Formula  Symmetry  System  Theory  Remark  Volume [Å³ per atom]  measured
HfZrSe2Te2  No. 164  -  r²SCAN+D3(BJ)  -  27.8  -
cubic perovskite TlNiF3  Pm-3m  +2% biaxial strain in the (110) plane  MACE-MPA-0 (machine-learned potential)  -  14.6  -
RbAlI4O12  No. 5  -  MACE-MPA-0 (machine-learned potential)  -  18.5  -
triclinic cupric tungstate  -  under 6 GPa  PBEsol  -  10.3  CuWO4 (P-1) at ambient pressure: volume 11.10 Å³/atom (diffraction)
Ir3CuAl4  No. 47  -  PET-OMat-S (machine-learned potential)  -  13.6  -
stannous telluride  No. 194  -  PBEsol  -  31.5  SnTe (Fm-3m): volume 31.55 Å³/atom (diffraction)
Cs2TeO2F4  No. 139  -  PBEsol  -  20.6  -
Cd2HgTe3  No. 156  -  PBEsol  -  34.4  -
CaAgZnSi2  F222  F222 order  PBEsol  -  18.0  -
C26H16O2  No. 14  -  rVV10  doubtful: the cell isn't fully relaxed  9.6  volume 10.26 Å³/atom (296 K, diffraction)
Nb3Ru  No. 223  +0.5% uniaxial deformation along [111]  HSE06  -  16.8  -
Pt4CuZn3  No. 139  biaxially strained by +3% in the (110) plane  PET-OMat-S (machine-learned potential)  -  14.9  -
BeCu2GeSe4  No. 121  -  r2SCAN  -  20.3  -
C2I4O2Pt2  No. 15  biaxially strained by -2.25% in the (001) plane  r²SCAN+D3(BJ)  -  28.4  -
Lu4CSe3  No. 65  -  r2SCAN  -  20.6  -
Ga7PAs2Sb4  No. 160  -  PBEsol  -  25.7  -
Cu4ZnCdGe2S2Se6  Cm  at 1.5 GPa  PBEsol  -  20.8  -
C4H9N  No. 14  -  PET-OMat-S+D3(BJ) (machine-learned potential)  -  7.6  volume 8.26 Å³/atom (205 K, diffraction)
SrMgAl4  No. 216  -  OFR2  -  20.9  -
Co2PdFe4  No. 107  biaxially strained by -0.8% in the (110) plane  MACE-MPA-0 (machine-learned potential)  -  12.2  -
KSeO4  No. 2  -  r2SCAN  -  17.0  -
Sr2IrO4  P4/mmm  -2% biaxial strain in the (100) plane  r2SCAN  -  15.9  unstrained Sr2IrO4 (I41/acd): volume 13.89 Å³/atom (diffraction)
Al3NAs2  No. 44  -  WC  -  18.0  -
Pb2SnHf3O9  No. 65  -  PBEsol  -  13.8  -